Calculated properties

At the N12 level, Sn5SSe3Te (R3m) (remark: doubtful: the gap is so narrow that the bands may be inverted) shows an electron band mass of 0.15 m_0. At the HSE level, Sr3PtO4 (I4/mmm) (remark: doubtful: two programs disagree under PBEsol) shows a calculated band-gap energy of 3.28 eV. At the GGA-PBEsol level, CrO2 (Pa-3) shows an electronic density of states near the Fermi level (within about 0.4 eV) of 0.277 states/eV per atom, a spin polarisation of the electronic states near the Fermi level of 98.76 % and a max. atomic spin moment ms of 1.931 μ_B. At the GGA-PBEsol level, ScPd4CuGa2 (P4/mmm) shows an electronic density of states near the Fermi level (within about 0.2 eV) of 0.485 states/eV per atom. According to HSE, LaRh2Si2N (I4/mmm) has a heat of formation of -1.33 eV per atom. At the rVV10 level, SrPbCu2O2Se2 (P3m1) (on the lattice of SrPbCu2O2S2) (remark: without LO-TO splitting) shows a highest optical phonon frequency at Γ of 504 1/cm. According to r²SCAN, Hf2AlSi2 (Immm) (+0.8% biaxial strain in the (010) plane) has an a of 3.876 angstrom, a b-axis lattice constant of 5.517 angstrom, a cell length c of 7.817 angstrom, a ρ_calc of 8.744 g/cm3, a ⟨dNN⟩ of 2.557 angstrom and a minimum first-shell distance around Hf of 2.775 angstrom. According to HSE, MnSc2O (R3m) has a cell volume per atom of 15.8 Å³/atom. At the GGA-PBEsol level, Zn5SSe4 (R3m) (remark: doubtful) shows a ⟨ε∞⟩ of 7.164 and a directionally averaged long-wavelength refractive index of 2.677. At the DFT-LDA level, Heusler TiCo2Ga (+4.5% biaxial strain in the (001) plane) (remark: doubtful) shows a cell volume per atom of 12.0 Å³/atom. Measurements on unstrained TiCo2Ga (Fm-3m) find a volume of 12.50 Å³/atom (diffraction). According to GGA-PBEsol, PbSnSSe (R-3m) (-3% biaxial strain in the (0001) plane, other dimensions held) has a strain energy of 19.67 meV/atom and a mean in-plane stress (negative in compression) of -4.304 GPa. According to PET-OMat-S (machine-learned potential), NbV3Pd8 (C2/m) has a GH of 73.25 GPa, a Hill-averaged Young's modulus of 193.9 GPa, a Poisson's ratio (Hill) of 0.323, a polycrystalline P-wave velocity of 5.236 km s⁻¹, a transverse sound velocity vt of the polycrystalline aggregate of 2.676 km s⁻¹ and a θD^el of 363.2 K. According to HSE, RbYTe2 (R3m) (on the lattice of CsYTe2) has a calculated band-gap energy of 2.17 eV. At the r2SCAN+D3(BJ) level, CdGa2SnO6 (P-3m1) shows a cell volume per atom of 12.0 Å³/atom. At the r²SCAN level, VB3 (R-3m) (on the lattice of WB3) shows a calculated band-gap energy of 0.00 eV. According to r²SCAN, AgCu2PS4 (Pmn2_1) (-1.6% biaxial strain in the (001) plane) has a calculated band-gap energy of 1.55 eV.